First-principles data

[PBEsol] trigonal MgSnN2 (P3m1): volume = 14.0 Å³/atom
[PBEsol] stannite-type Cu2ZnGeSe4, -2% biaxial strain in the (001) plane: volume = 21.1 Å³/atom; vs experimental value: unstrained Cu2ZnGeSe4 (I-42m): volume 21.73 Å³/atom (diffraction)
[PBEsol] monoclinic In2AlGaP2Sb2 (Pm): volume = 26.8 Å³/atom
[r²SCAN+D3(BJ)-ATM] rhombohedral SrS2O6 (R3): volume = 18.7 Å³/atom
[LDA] cubic AuNi (Pm-3m): volume = 13.3 Å³/atom
[r²SCANh+SOC] orthorhombic Au3AsS4 (Pmn2_1): volume = 25.9 Å³/atom
[LDA] monoclinic RbCdClBr2 (P2_1/m), +0.75% biaxial strain in the (001) plane: volume = 29.8 Å³/atom
[LDA] tetragonal TlAgCd2F4Cl2 (I4mm), at 1 GPa: volume = 18.4 Å³/atom
[SOGGA] orthorhombic KAu2 (Imma): volume = 24.2 Å³/atom; vs experimental value: KAu2 (P63/mmc): volume 22.34 Å³/atom (diffraction)
[r2SCAN] trigonal Fe7Al2 (P-3m1): volume = 12.0 Å³/atom
[LDA] monoclinic HfZrTaN3 (C2/c): volume = 11.0 Å³/atom
[r2SCAN] HgSnSbBi (R3m): volume = 37.1 Å³/atom